First-principles data

compound  symmetry  case  functional  remark  static k value  experiment
MgZnGeSe4  I-4  on the lattice of ZnCdGeSe4  DFT-PBEsol  -  9.4  -
Ba<sub>2</sub>SrO<sub>3</sub>  Immm, No. 71  -  DFT-PBEsol  -  53.6  -
CsLiS  P6<sub>3</sub>/mmc, No. 194  -  DFT-PBEsol  -  9.8  -
CdZn<sub>3</sub>SeTe<sub>3</sub>  Pmm2, No. 25  -  DFT-PBEsol  doubtful  11.6  -
rubidium potassium sodium bromide RbK2NaBr4  P2/m  -  DFT-r2SCAN  -  6.7  -
alpha-ZnP2  P43212  +3% biaxial strain in the (001) plane, other dimensions held  DFT-r2SCAN  -  10.3  unstrained ZnP2 (P21/c): static permittivity = 9.1 (along a)
Cs<sub>3</sub>KAu<sub>2</sub>AsP  Pm, No. 6  +2% (001) biaxial strain, out-of-plane dimension fixed  DFT-r2SCAN  doubtful  15.0  -
Li<sub>2</sub>MgZnAs<sub>2</sub>  P-4m2, No. 115  -  DFT-PBEsol  doubtful  15.7  -
LiSr<sub>2</sub>O<sub>6</sub>I  R-3, No. 148  -  PBEsol+D3(BJ)  -  14.5  -
LiBa<sub>4</sub>AgC<sub>2</sub>O<sub>10</sub>  I-42m, No. 121  -  DFT-r2SCAN  -  15.7  -
LuYO3  P2/m  -  GAM  -  24.6  -
SrTiF6  R-3m  -2.25% biaxial strain in the (0001) plane, other dimensions held  DFT-r2SCAN  -  12.2  -
Cs<sub>4</sub>Au<sub>2</sub>SbAs  Amm2, No. 38  -  DFT-r2SCAN  -  12.0  -
SrMgO<sub>4</sub>  C2, No. 5  -  r2SCAN+D3(BJ)-ATM  -  8.4  -
CsK2Cu3As2  R-3m  -  DFT-PBEsol  doubtful  12.7  -
CdSbO2Cl  P21/m  -  r2SCAN+D4  -  13.7  -